First-principles data

We ran r2SCAN on lanthanum lutetium selenide (La3LuSe6) (Pnnm, no. 58) and found that its unit-cell parameter a is 14.764 Å and its b-axis lattice constant is 17.778 Å. Experimentally, it has a = 14.62, b = 17.574, c = 4.154 Å (193 K, diffraction, on the paper's own axes).
We ran LAK on LiNiPO4 (Pnma) and found that its unit-cell parameter a is 10.112 Å, its b-axis lattice constant is 5.893 Å and its c-axis lattice parameter is 4.688 Å. When LiNiPO4 (Pnma) is measured, a = 10.02 Å (olivine, orthorhombic Pnma, Pnma setting, on the paper's own axes).
We ran RPBE on thallium tetrathiophosphate (Pnma, no. 62) (remark: it relaxed far from the starting structure) and found that its unit-cell parameter a is 9.570 Å, its b-axis lattice constant is 12.716 Å and its c-axis lattice parameter is 9.637 Å. As measured, it has a = 8.733, b = 10.849, c = 8.959 Å (diffraction, on the paper's own axes).
We ran PBE on alpha-anhydrous borax (P-1, no. 2) and found that its unit-cell parameter a is 6.624 Å, its b-axis lattice constant is 8.785 Å, its c-axis lattice parameter is 10.655 Å, its interaxial angle alpha is 93.29 degrees and its unit-cell angle β is 94.32 degrees.
When NbF5 (C2/m) is calculated with PBEsol (remark: it relaxed far from the starting structure), the unit-cell parameter a is 10.308 Å, the b-axis lattice constant is 15.002 Å, the c-axis lattice parameter is 5.801 Å and the unit-cell angle β is 92.13 degrees. As measured, it has a = 9.627, b = 14.456, c = 5.128 Å (293 K, powder XRD, on the paper's own axes).
We ran HSE06+D3 on rutile zinc difluoride and found that its unit-cell parameter a is 4.702 Å and its c-axis lattice parameter is 3.135 Å. In experiments on it, a = 4.703, c = 3.133 Å (tetragonal).
We ran PBE0 on hafnium indium carbide MAX phase and found that its unit-cell parameter a is 3.316 Å and its c-axis lattice parameter is 14.808 Å. When it is measured, a = 3.308 Å (powder, X-ray diffraction).
We ran PBE0 on chalcopyrite cadmium tin phosphide and found that its unit-cell parameter a is 5.927 Å and its c-axis lattice parameter is 11.573 Å. Experiment gives CdSnP2 (I-42d) a = 5.9, c = 11.518 Å (chalcopyrite, 298 K).
When WTe2 (Pmn21) is calculated with rev-vdW-DF2, the unit-cell parameter a is 3.501 Å, the b-axis lattice constant is 6.287 Å and the c-axis lattice parameter is 14.206 Å. When it is measured, a = 6.282, b = 3.496 Å (orthorhombic Td, (literature setting, quoted experimental lattice constant, on the paper's own axes).
When copper niobium oxide (CuNb3O8) (P21/c, no. 14) is calculated with RPBE, the unit-cell parameter a is 7.771 Å, the b-axis lattice constant is 5.094 Å, the c-axis lattice parameter is 15.724 Å and the unit-cell angle β is 106.45 degrees. As measured, it has a = 7.536 Å (powder X-ray diffraction, on the paper's own axes).
When cubic Laves phase ScAl2 is calculated with BEEF-vdW, the unit-cell parameter a is 7.566 Å. In the lab, it shows a = 7.579 Å (MgCu2 type).
We ran vdW-DF3-opt2 on perovskite barium zirconium sulfide (Pnma, no. 62) and found that its unit-cell parameter a is 7.097 Å, its b-axis lattice constant is 9.972 Å and its c-axis lattice parameter is 6.967 Å. Measurements on it find a = 7.06, b = 9.981, c = 7.025 Å (on the paper's own axes).
We ran r2SCAN+rVV10 on Li2In2SiSe6 (Cc, no. 9) and found that its unit-cell parameter a is 12.670 Å, its b-axis lattice constant is 7.368 Å, its c-axis lattice parameter is 12.614 Å and its unit-cell angle β is 109.92 degrees. Experimentally, it has a = 12.621, b = 7.379, c = 12.58 Å (single crystal, 296 K, single-crystal diffraction, on the paper's own axes).
When SrHI3O9 (P21/c) is calculated with r2SCAN, the unit-cell parameter a is 7.085 Å, the b-axis lattice constant is 16.100 Å, the c-axis lattice parameter is 7.385 Å and the unit-cell angle β is 93.13 degrees.
We ran r2SCAN+D4 on Bi4GeTe7 (P-3m1) and found that its unit-cell parameter a is 4.367 Å and its c-axis lattice parameter is 24.613 Å. In experiments on it, a = 4.352 Å (hexagonal).
When Na3Sn2ClF6 (R-3c, no. 167) is calculated with r2SCANh, the unit-cell parameter a is 5.714 Å and the c-axis lattice parameter is 43.000 Å. Experimentally, Na3Sn2ClF6 (R-3c) has a = 5.741, c = 43.503 Å (296 K, X-ray diffraction).